Compound; Symmetry; System; Method; Remark; Result; measured
W3TiS6Te2; Imm2, #44; -; r2SCAN+D3(BJ); -; density of electronic states g(E) within roughly 0.4 eV on either side of the Fermi level 0.336 states/eV per atom; -
Cu5PdNi2 intermetallic; I4/mmm, #139; -; DFT-PBEsol; -; B0 188 GPa; -
Pt7Cu intermetallic; Fm-3m, #225; under uniaxial strain of +2% in the [111] direction, other dimensions fixed; DFT-r2SCAN; -; calculated band gap 0.00 eV; -
MnGa2Al6; P-62m; P-62m order with 67% unlike pairs; PBEsol+DMFT; not the ground state; "largest screened d-shell local moment in the paramagnetic phase 0.829 μ_B; highest instantaneous on-site magnetic moment of the d electrons 2.200 μ_B; quasiparticle mass enhancement 1/Z 1.407"; -
PuRu2; Fd-3m; -; DFT-PBEsol; -; mean atomic volume 16.9 Å³ per atom; volume = 17.38 Å³/atom (diffraction)
ordered Mg0.5Zn0.5Ga2O4; Amm2, #38; lattice fixed to that of MgZnAl4O8; DFT-PBEsol; -; median photon energy hν for optical transitions 10.28 eV; -
ordered Mo0.75W0.25Te2; Imm2, #44; under uniaxial strain of -1.6% in the [100] direction; DFT (LDA); -; calculated band gap 0.67 eV; -
ordered In0.8Al0.2P0.2As0.8; Imm2, #44; -; PET-OMAD-S (machine-learned potential); without LO-TO splitting; maximum zone-center phonon frequency (no LO-TO splitting) 364 cm-1; -